Computed values

We ran PBE on CuPt-ordered InGaP2 (space group R3m) (+1.5% biaxial strain in the (0001) plane, other dimensions held) and found that its average distance from each atom to its closest neighbor is 2.454 Å, its shortest center-to-vertex distance in the In coordination polyhedron is 2.550 Å and its longest In bond length in the first coordination shell is 2.590 Å.
When yttrium scandium aluminum nitride (YSc2AlN4) (space group Pmm2) is calculated with LDA (remark: doubtful: it includes the strain energy of another functional's geometry), the heat of formation is -1.91 eV per atom.
When iron lead tantalum oxide (FePb2TaO6) (space group Fm-3m) is calculated with PBE, the calculated band-gap energy is 0.28 eV.
We ran HSE06@PBE on beta-quartz silicon dioxide (+3% biaxial strain in the (10-10) plane) and found that its calculated lowest direct band-gap energy E_dir is 7.343 eV. Experiment gives unstrained SiO2 (P42/mnm) an optical gap of 8.75 eV (single crystal, 290 K, optical absorption threshold).
We ran MEAM (force field) on face-centered cubic palladium (+2% biaxial strain in the (001) plane) and found that its E_strain is 4.679 meV/atom and its mean in-plane stress σ∥ (positive = tensile) is 2.410 GPa.
We ran PBEsol on GeO8SiSn2 (space group P2/m) (+3% biaxial strain in the (001) plane) and found that its longest O bond length in the first coordination shell is 2.290 Å and its (001) out-of-plane strain is -3.362 %.
We ran GFN1-xTB (tight binding) on MoSSe (space group P-3m1) (+3% uniaxial strain along [0001]) (remark: doubtful: it relaxed to a cell whose proportions differ from the given one's by over 8%) and found that its E_strain is 3.177 meV/atom and its uniaxial stress σ (positive in tension) is 1.604 GPa.
When niobium ruthenium oxide (NbRu3O8) (space group Cmmm) (at 4 GPa) is calculated with PBE, the longest Ru bond length in the first coordination shell is 2.021 Å and the ΔV/V is -1.579 %.
When tantalum chromium nitride (TaCrN2) (space group P3m1) is calculated with PBE, the cell volume per atom is 11.8 A^3/atom.
We ran PBE+U on gadolinium nickel boride (GdNi4B) (space group P6/mmm) and found that its heat of formation is -0.46 eV per atom.
When calcium lead fluoride (Ca3PbF8) (space group P4/mmm) is calculated with PET-MAD-S 1.6 (machine-learned potential) (remark: without LO-TO splitting), the highest Γ-point phonon frequency is 424 cm⁻¹.
We ran LDA on Ga6InP2Sb5 (space group R3m) and found that its cell volume per atom is 26.2 A^3/atom.
When Ni (nickel) (space group Fm-3m) (spins ferromagnetic) is calculated with PBE, the density of states within about 0.4 eV of the Fermi energy is 1.554 states/eV per atom, the spin polarization near the Fermi level is -67.88 % and the highest spin magnetic moment among all atomic sites is 0.640 μB. Experiment gives Ni (fcc, Fm-3m) an ordered moment of 0.6 μB (for Ni, 0 K, neutron diffraction).
We ran PBE+D3(BJ) on zinc-blende GaAs (space group F-43m) and found that its cell volume per atom is 23.2 A^3/atom. Measurements on it find a volume of 22.59 Å³/atom (diffraction).
We ran r²SCAN+rVV10 on HfPtSe2Te2 (space group Pm) and found that its density of states within about 0.2 eV of the Fermi energy is 0.195 states/eV per atom.
We ran PBE+D3(BJ) on tantalum tungsten selenide (TaW3Se8) (space group Pmm2) (-1.5% biaxial strain in the (010) plane) and found that its unit cell dimension a is 3.267 Å, its b is 12.75 Å, its c-axis length is 5.666 Å, its theoretical density is 9.601 g cm⁻³, its average distance from each atom to its closest neighbor is 2.536 Å and its shortest center-to-vertex distance in the Se coordination polyhedron is 2.533 Å.
We ran HSE06 on a sheet of tungsten molybdenum oxide (WMoO6) (remark: doubtful) and found that its E_vac − E_VBM is 9.01 eV.
We ran PBE on NbZrCrN3 (space group I4mm) (+0.5% biaxial strain in the (001) plane) (remark: doubtful: differences from other cells or methods may come from unequal k-meshes, smearings or other settings) and found that its highest spin magnetic moment among all atomic sites is 2.199 μB.
We ran LDA on Cd4STe3 (space group Cm) (remark: doubtful: the gap is so narrow that the bands may be inverted) and found that its directional harmonic mean hole mass ⟨1/mh*⟩⁻¹ is 0.126 mₑ.
When Ru2Ni intermetallic (space group P-62m) is calculated with vdW-DF (remark: doubtful: it includes the strain energy of another functional's geometry), the heat of formation is 0.17 eV per atom.
We ran PBEsol on Li2GaAlO4 (space group C2/m) (remark: doubtful) and found that its directional harmonic mean hole mass ⟨1/mh*⟩⁻¹ is 1.143 mₑ.
We ran PBE on AlTaW2Mo4 (space group R-3m) and found that its density of states within about 0.2 eV of the Fermi energy is 0.703 states/eV per atom.
We ran PET-OMat-S (machine-learned potential) on Hf3Zr2O10 (space group R-3m) (+3% biaxial strain in the (10-10) plane) and found that its cell volume per atom is 11.3 A^3/atom.
We ran PBEsol on Ga2AlN3 (space group P63mc) (-3% biaxial strain in the (10-10) plane) and found that its c-axis length is 14.91 Å, its theoretical density is 5.430 g cm⁻³, its average distance from each atom to its closest neighbor is 1.891 Å, its shortest center-to-vertex distance in the Al coordination polyhedron is 1.865 Å, its longest Al bond length in the first coordination shell is 1.902 Å and its (10-10) out-of-plane strain is 2.040 %.